When orthorhombic Au$_{3}$InRb$_{2}$ in Pmma is calculated with r2SCAN, the average volume per atom is 29 Å³/atom.

When Sn2Si in C2/c is calculated with r2SCAN, the average volume per atom is 30 Å³/atom.

When triclinic Se$_{7}$Sn in P1 is calculated with r²SCAN+rVV10, the average volume per atom is 30 Å³/atom.

We ran r²SCAN+rVV10 on monoclinic Bi$_{2}$S$_{5}$Sn in P2$_{1}$/m and found that its average volume per atom is 25 Å³/atom.

When La3CuO5 in P21/m (no spin) is calculated with r2SCAN, the average volume per atom is 17 Å³/atom.

When half-Heusler CoNbSb is calculated with r2SCAN, the average volume per atom is 18 Å³/atom.

We ran r2SCAN on Na15BaIn4O9F11 in Cm and found that its average volume per atom is 13 Å³/atom.

We ran r2SCAN on L10 CoNi and found that its average volume per atom is 11 Å³/atom.

We ran r²SCAN+rVV10 on monoclinic Ag$_{2}$Be$_{2}$S$_{5}$Sn in P2/m and found that its average volume per atom is 18 Å³/atom.

When pyroxene-type BiGaO$_{3}$ is calculated with r2SCAN, the average volume per atom is 14 Å³/atom.

When hexagonal LiNi in P$\bar{6}$m2 is calculated with r2SCAN, the average volume per atom is 11 Å³/atom.

When triclinic IrSe$_{5}$W in P1 (no spin) is calculated with r²SCAN+rVV10, the average volume per atom is 22 Å³/atom.

We ran r²SCAN+rVV10 on monoclinic HfMoO$_{5}$ in P2$_{1}$/c and found that its average volume per atom is 12 Å³/atom.

As measured, CuSc (Pm-3m) has a volume of 17.26 Å³/atom (diffraction). We ran r2SCAN on CsCl-type CuSc and found that its average volume per atom is 17 Å³/atom.

We ran r²SCAN+rVV10 on monoclinic BaBiCd$_{2}$GeNa in P2$_{1}$/m and found that its average volume per atom is 28 Å³/atom.

We ran vdW-DF-cx on monoclinic Mo$_{3}$NiTe$_{3}$ in C2/m and found that its average volume per atom is 21 Å³/atom.

When tetragonal GeIr$_{2}$O$_{6}$ in P$\bar{4}$2$_{1}$m is calculated with r2SCAN, the average volume per atom is 10 Å³/atom.

We ran r2SCAN on monoclinic IrMgRh$_{2}$YZn in Cm and found that its average volume per atom is 17 Å³/atom.

When tetragonal MgSc$_{3}$Si in P4/nmm is calculated with r2SCAN, the average volume per atom is 23 Å³/atom.

When trigonal Co$_{3}$In$_{6}$Ni in P3m1 (no spin) is calculated with r2SCAN, the average volume per atom is 17 Å³/atom.

When CaMg3Nb5 in P21/m is calculated with r2SCAN, the average volume per atom is 21 Å³/atom.

When Cu2MgSiTe4 in No. 62 is calculated with r²SCAN+rVV10, the average volume per atom is 27 Å³/atom.

When triclinic O$_{4}$PtSi in P$\bar{1}$ is calculated with r2SCAN, the average volume per atom is 13 Å³/atom.

When Co2Be9Si in P-4m2 is calculated with r2SCAN, the average volume per atom is 8 Å³/atom.

We ran r2SCAN on orthorhombic AgBaTa in Pmmn and found that its average volume per atom is 30 Å³/atom.

We ran r2SCAN on tetragonal AlGeMgN$_{3}$ in I$\bar{4}$2d and found that its average volume per atom is 11 Å³/atom.

When triclinic BIr$_{3}$Sb in P$\bar{1}$ is calculated with r²SCAN+rVV10, the average volume per atom is 16 Å³/atom.

We ran r²SCAN+rVV10 on monoclinic CoMoNiS$_{4}$ in C2 and found that its average volume per atom is 16 Å³/atom.

When CsFeMoO5 in Cmcm is calculated with r2SCAN, the average volume per atom is 23 Å³/atom.

We ran r²SCAN+U on cubic Ba$_{3}$Mn$_{2}$O$_{12}$Ta$_{2}$ in Pn$\bar{3}$m and found that its average volume per atom is 13 Å³/atom.

When monoclinic Cr$_{2}$O$_{5}$Sn in C2/c is calculated with r²SCAN+U+rVV10, the average volume per atom is 10 Å³/atom.

When rhombohedral GeS$_{4}$Sn$_{3}$ in R3 is calculated with r²SCAN+rVV10, the average volume per atom is 26 Å³/atom.